First-principles data

Compound & Symmetry & System & Method & Result & measured \\
\hline
CdSeO₄ & #31 & - & PBEsol & computed min. direct gap 2.198 eV & - \\
double perovskite YBa₂SbO₆ & - & [110]–[001] shear strain: +6.75% & AM05 & computed min. direct gap 3.936 eV & - \\
Sn4Ge4SeSTe6 & P-1 & -1.2% biaxial strain in the (001) plane & HSE06 & computed min. direct gap 0.298 eV & - \\
SiCl₂F₃I & #64 & at 2 GPa & r2SCAN+D3(BJ) & computed min. direct gap 2.683 eV & - \\
C₆H₁₂Se₂ & #2 & - & BLYP+D3 & computed min. direct gap 1.889 eV & - \\
ZnAg₂SiO₄ & #7 & under biaxial strain of +1.6% in the (001) plane & PBEsol & computed min. direct gap 0.576 eV & - \\
CdPbSSe & #8 & - & HSE06 & computed min. direct gap 1.823 eV & - \\
α-PbO & - & - & HSE06 & computed min. direct gap 3.263 eV & smallest direct gap = 2.84 eV (300 K, optical absorption) \\
Al₇P₂As₃Sb₂ & #8 & - & HSE06 & computed min. direct gap 1.305 eV & - \\
Pb₅SrTe₆ & #12 & - & DD-r2SCANH & computed min. direct gap 1.609 eV & - \\
ZnSnSCl2 & Cmcm & - & HSE06 & computed min. direct gap 3.377 eV & - \\
ordered In₀.₂Ga₀.₈P₀.₂As₀.₈ & #160 & at 4 GPa & PBEsol+D3(BJ) & computed min. direct gap 0.443 eV & - \\
Mo₂WS₆ & - & free-standing 2D crystal, +3% in-plane biaxial strain & GFN1-xTB (tight binding) & computed min. direct gap 0.907 eV & - \\
NaGeBiTe₃ & #156 & +2% axial strain in the [0001] direction & DD-r2SCANH & computed min. direct gap 1.522 eV & - \\
Mo₃S₅Se & #146 & - & sX-LDA & computed min. direct gap 0.921 eV & - \\
NiAs-type BeSe & - & - & HSE06 & computed min. direct gap 3.297 eV; hole eff. mass (directional harmonic avg.) 0.373 m_0 & BeSe (zincblende, F-43m): smallest direct gap = 5.5 eV (direct gap at zone centre) \\
CuPN2 & I-42d & - & HSE06 & computed min. direct gap 3.756 eV & - \\
Ge₆HfSe₈ & #148 & - & r2SCAN+rVV10 & computed min. direct gap 1.463 eV & - \\
SnCsBr₃ & #127 & (001) biaxial strain, ε_∥ = +3%, ε_⊥ = 0 & HSE06 & computed min. direct gap 1.362 eV; strain-induced change in total energy 9.230 meV per atom; mean in-plane normal stress in the tension-positive convention 1.154 GPa & - \\
HgTlF₃ & #221 & - & DD-PBE0 & computed min. direct gap 6.185 eV; median of the energy distribution of optical transitions 9.965 eV & - \\
ScBN₂ & #51 & - & rev-vdW-DF2 & computed min. direct gap 1.380 eV & - \\
Mg2HgSSe2 & Cmc21 & on the lattice of Cd2HgSSe2 & HSE06 & computed min. direct gap 2.266 eV; hole eff. mass (directional harmonic avg.) 0.497 m_0 & - \\
Hg₃Pb₂Te₅ & #119 & - & B3LYP & computed min. direct gap 1.336 eV & - \\
low-temperature monoclinic BiBaO₃ & #14 & [010]–[100] shear strain: +3.6% & HSE06 & computed min. direct gap 1.564 eV & - \\
ordered Mg₀.₄Hg₀.₆Te & #119 & - & revM06 & computed min. direct gap 2.320 eV; median of the energy distribution of optical transitions 5.768 eV & - \\
ordered Cs₁.₅Li₁.₅As & #166 & - & HSE06 & computed min. direct gap 2.105 eV & - \\
anti-CdCl2-type Cs₂O & - & under biaxial strain of +1.5% in the (0001) plane & PBE0@PBE & computed min. direct gap 3.607 eV & unstrained Cs2O (R-3m): smallest direct gap = 2.2 eV (powder, 4.2 K, optical absorption) \\
Ba₃SiS₄O & #160 & at 2 GPa & MVS & computed min. direct gap 3.519 eV & - \\
C₈H₆O₄ & #2 & - & TASK & computed min. direct gap 3.272 eV & - \\
CrBaO₄ & #88 & at 10 GPa & PBEsol & computed min. direct gap 2.556 eV & CrBaO4 (Pnma) at ambient pressure: band gap = 2.63 eV \\
La2GeBr2 & P-3m1 & - & r2SCAN+D3(BJ) & computed min. direct gap 0.654 eV & - \\
PbAgOBr & #129 & - & LDA & computed min. direct gap 0.198 eV & - \\